Task: estimate the HSE06 hybrid DFT result for a (010) slab of FeCo₅ (around 10 angstroms thick, outermost cobalt swapped out for platinum).
Answer: theoretical bandgap 0.00 eV

Q: What does PBEsol+SOC give for the point defect Ag_Ti in alpha-PbO2-type TiO₂ (25% Ag substitution) (remark: doubtful: the moment doesn't fit the electron count, so bands are partly filled on this k-mesh)?
A: The theoretical largest eigenvalue gap in the neighborhood of the Fermi level is 1.386 eV and the theoretical ε(lowest unoccupied) − ε(highest occupied) is 0.000 eV.
In the lab, TiO2 (Pbcn) shows a band gap of 3.18 eV (powder, nanostructure, valence-loss EELS and UV-VIS diffuse reflectance).

Q: What does r2SCAN meta-GGA give for Mg₂Cd₃Te₅(100) surface in C2 (10.2 Å slab)?
A: The specific surface energy is 0.57 J/m2.

Task: estimate the r2SCAN+D3(BJ)-ATM result for ilmenite-type ZnSnO₃(10-11) surface in R-3 (13.1 Å slab).
Answer: VBM depth below vacuum 7.01 eV

Q: What does PET-OMat-S (machine-learned potential) give for TaTcIrAl in F-43m?
A: The speed of sound (longitudinal, polycrystalline) is 5.461 km s⁻¹, the transverse wave speed cT in a polycrystalline solid is 3.012 km s⁻¹ and the Debye characteristic temperature from elastic data is 404.3 K.

Q: What does SevenNet-l3i5 (machine-learned potential) give for CeRu₄Sn₆(001) surface in I-42m (4.9 Å slab)?
A: The specific surface energy is 0.97 J/m2.

Task: estimate the r2SCAN+rVV10 result for Sc₃BC₃ in P4/mmm.
Answer: average volume per atom 12.2 Å^3/atom

Task: estimate the r2SCAN meta-GGA result for Ti₆TaCo₅ in Immm.
Answer: DOS within ~0.4 eV of EF 0.672 states/eV per atom, DOS spin polarization near EF 30.31 % and maximum spin magnetic moment on a single atom 1.215 μB

Q: What does HSE06 hybrid DFT give for a neutral In vacancy in CaInGe in P63/mmc (36-atom cell)?
A: The DOS within ~0.4 eV of EF is 0.166 states/eV per atom.

Task: estimate the SCAN+rVV10 result for a nanosheet of Sn₂S₃Se in P-1 (layer count 1).
Answer: electron affinity (EA) 5.22 eV

Q: What does HSE06 hybrid DFT give for MnCo₅Ga₂(100) surface in I4/mmm (8.0 Å slab) (remark: doubtful)?
A: The E_vac − EF is 4.53 eV.

Q: What does DFT (PBEsol) give for the (100) surface of BaFeRhP2 in I-4m2 (5.8 Å film)?
A: The specific surface energy is 1.49 J/m2.

Task: estimate the DFT (PBEsol) result for LiUFe₄P₄ in Cmmm.
Answer: average volume per atom 12.7 Å^3/atom

Task: estimate the r2SCAN meta-GGA result for Fe substituting for V (site 2 of 4) in ZrNb3V8 in P3m1 (1 in 24).
Answer: DOS within ~0.4 eV of EF 1.079 states/eV per atom

Q: What does r2SCAN+SOC give for spinel Si₃N₄?
A: The theoretical largest eigenvalue gap in the neighborhood of the Fermi level is 4.016 eV and the theoretical ε(lowest unoccupied) − ε(highest occupied) is 4.016 eV.
In the lab, Si3N4 (Fd-3m) shows a band gap of 5.05 eV.

Task: estimate the optB86b-vdW result for TiMoMn4 in F-43m.
Answer: DOS within ~0.4 eV of EF 1.466 states/eV per atom

Task: estimate the vdW-DF2 result for the neutral point defect V_Mo (site 3 of 3) in Nb₃Mo₉Al₄ in P-4m2 (32 atoms/cell).
Answer: DOS within ~0.4 eV of EF 0.715 states/eV per atom

Q: What does HISS+SOC give for RbF₂ in I4/mmm?
A: The average volume per atom is 19.1 Å^3/atom.

Q: What does r2SCAN+D3(BJ) give for BeZnSe₂(010) surface in Pmc2₁ (13.2 Å slab)?
A: The electron affinity (EA) is 2.89 eV.

Task: estimate the rVV10 result for the neutral point defect V_W in WMo₅Al₂ in P-4m2 (32-site supercell, all Δμ = 0 relative to the elemental phases) (remark: doubtful: it includes the strain energy of another functional's geometry).
Answer: formation energy 2.91 eV

Q: What does DFT (PBEsol) give for Ti₄ZnGeC₂(11-20) surface in P-6m2 (4.6 Å slab)?
A: The DOS within ~0.2 eV of EF is 0.646 states/eV per atom.

Q: What does SCAN+rVV10 give for ZnAs₂F₁₂ in P-1 (remark: doubtful: it includes the strain energy of another functional's geometry)?
A: The formation energy per atom is -2.33 eV atom⁻¹.

Task: estimate the r2SCAN meta-GGA result for the point defect Bi_Ni in HNiOF in R3m (sublattice concentration 1/7).
Answer: substitutional energy 2.44 eV

Q: What does DFT (PBEsol) give for In₅N₂P₃ in Cm (remark: without LO-TO splitting)?
A: The maximum zone-center phonon frequency (no LO-TO splitting) is 517 cm⁻¹.